Computed values

At the GGA-PBEsol level, silver gallium telluride (I-42d, tetragonal) (+3.6% shear strain between [100] and [001]) shows a strain energy per atom of 2.966 meV/atom and a shear stress of 0.884 GPa. At the GGA-PBEsol level, In4As2PSb (I-4, tetragonal) (+1% biaxial strain in the (001) plane) shows a lowest q = 0 optical phonon frequency ν_opt (minus sign if imaginary) of 48.15 cm⁻¹. According to HSE, Bi2ZrSrO8 (C2/m, monoclinic) has a theoretical smallest valence-to-conduction band gap at the same k-point of 1.695 eV, a harmonic average of the effective mass of holes over crystal directions of 2.542 m₀, an isotropic shear modulus μ (Hill approximation) of 66.82 GPa, a Hill-averaged Young's modulus of 174.2 GPa, a VRH Poisson's ratio of 0.303 and a longitudinal wave speed cL in a polycrystal of 5.804 km s⁻¹. At the r²SCAN+SOC level, AgAlSeS (P3m1, trigonal) shows an effective mass of electrons of 0.17 m₀. At the SCAN level, SnMn4Mg4Si2Ge (I4mm, tetragonal) shows an electronic DOS in a window of about ±0.4 eV centered on the Fermi energy of 0.475 states/eV per atom, a spin polarization near the Fermi level of -14.78 % and a maximum local spin moment of 3.530 Bohr magnetons. According to r²SCAN, Al6CuAg3 (P-3m1, trigonal) has a volume per atom of 15.8 Å³ per atom. At the r²SCAN level, ZnNi2Sc3 (P4/mmm, tetragonal) (+2.4% biaxial strain in the (100) plane) shows a lowest q = 0 optical phonon frequency ν_opt (minus sign if imaginary) of 90.87 cm⁻¹. At the SCAN level, Hf3VC2N2 (P4mm) (remark: doubtful: the run may have ended in a false, metastable or unconverged electronic or spin state) shows a ΔHf of -1.32 eV/atom. At the r²SCAN+SOC level, Co2TaTiSi2 (Amm2, orthorhombic) (-3.6% biaxial strain in the (010) plane) shows an electronic DOS in a window of about ±0.2 eV centered on the Fermi energy of 0.762 states/eV per atom, a strain energy per atom of 13.24 meV/atom and an average in-plane stress (σxx + σyy)/2 (tensile > 0) of -3.401 GPa. According to r²SCANh+SOC, GaCdZnNaO4 (I-4, tetragonal) has an energy relative to the composition-weighted average of NaCd2GaO4 and NaZn2GaO4 in their I-42m forms of -7.222 meV/atom. According to GGA-PBEsol, AlGaCu2Te4 (I-4, tetragonal) has a volume per atom of 26.8 Å³ per atom. According to GGA-PBEsol, Pd5Si (R32, rhombohedral) has a volume per atom of 14.1 Å³ per atom. At the r²SCAN level, CoAlO3 (R-3) (on the lattice of TiAlO3) shows a mean nearest-neighbour distance of 1.920 Å and a ⟨dNN⟩ (Co site, 6-fold coordination) of 1.980 Å. At the PET-OMat-S (machine-learned potential) level, Ru3Sc3BP2 (P-62m, hexagonal) shows an isotropic shear modulus μ (Hill approximation) of 112.2 GPa, a Hill-averaged Young's modulus of 277.3 GPa, a C11 of 344.4 GPa, a C12 of 100.0 GPa, a C13 of 111.5 GPa and a C33 of 251.5 GPa. According to r²SCAN+rVV10, nickel digermanide (I4/mcm, tetragonal) has a volume per atom of 14.3 Å³ per atom. According to AM05, L12 SnPd3 (+1.2% biaxial strain in the (001) plane) (remark: without LO-TO splitting) has a highest-frequency Γ mode without LO–TO splitting of 207 cm⁻¹. According to HSE, SnGe7C4 (P3m1, trigonal) (-0.5% uniaxial strain along [11-20]) has a volume per atom of 15.8 Å³ per atom. According to r²SCAN, CSi3 (R3m, rhombohedral) has a volume per atom of 14.7 Å³ per atom. At the PET-OMAD-S (machine-learned potential) level, Pb3HgSTe3 (R3m) (remark: doubtful: the cell is unstable against strain in DFT) shows a C11 of 54.02 GPa, a C12 of 45.49 GPa, a C13 of 37.07 GPa, a C33 of 63.67 GPa and a C44 of 1.84 GPa. According to LDA, Sn4Se7S (R3m, rhombohedral) has a volume per atom of 25.0 Å³ per atom. At the GGA-PBEsol level, GaScN2 (R-3m, rhombohedral) (+2% uniaxial strain along [0001]) (remark: without LO-TO splitting) shows a highest-frequency Γ mode without LO–TO splitting of 627 cm⁻¹. At the N12 level, Rh2Zr (P63/mmc, hexagonal) (on the lattice of NbRh2) shows an electronic DOS in a window of about ±0.2 eV centered on the Fermi energy of 0.492 states/eV per atom. At the r²SCAN+rVV10 level, SnIn2F4 (I4/mmm, tetragonal) (on the lattice of In2PbF4) (remark: without LO-TO splitting) shows a highest-frequency Γ mode without LO–TO splitting of 328 cm⁻¹. According to r²SCANh, FeLiF4 (Cmmm, orthorhombic) (+1.6% uniaxial strain along [100], other dimensions held) has a magnetic moment per atom of 0.00 μ_B/atom. In the lab, unstrained ZnS (zincblende, F-43m) shows an electronic permittivity of 5.14 and a refractive index of 2.3. According to SG4, 2H-zinc sulphide (+2.25% shear strain between [0001] and [1-100]) has a lowest q = 0 optical phonon frequency ν_opt (minus sign if imaginary) of 65.50 cm⁻¹, a mean clamped-ion dielectric constant of 5.958 and a long-wavelength refractive index n∞ averaged over polarisation directions of 2.441. According to vdW-DF2, LaPt2Sn (R-3m) has an electronic DOS in a window of about ±0.2 eV centered on the Fermi energy of 0.673 states/eV per atom. According to r²SCAN, Ga2NbTa2 (P4/mbm, tetragonal) (on the lattice of Ta2NbSi2) (remark: without LO-TO splitting) has a highest-frequency Γ mode without LO–TO splitting of 332 cm⁻¹. According to AM05, Sr2AsCl (R-3m) has a volume per atom of 30.6 Å³ per atom. At the HSE level, Zn3Te2Cl2 (I213, cubic) shows a ΔHf of -0.74 eV/atom. According to HSE, AlIn2ScN4 (R-3m, rhombohedral) has a theoretical Eg of 3.03 eV. At the GGA-PBEsol level, KNaS (F-43m, cubic) (remark: without LO-TO splitting) shows a highest-frequency Γ mode without LO–TO splitting of 192 cm⁻¹. In the lab, unstrained CaF2 (Fm-3m) shows a smallest direct gap of 12.1 eV (far-UV reflectance). At the HSE level, calcium fluoride (Fm-3m, cubic) (+3% biaxial strain in the (110) plane, other dimensions held) shows a theoretical smallest valence-to-conduction band gap at the same k-point of 9.223 eV.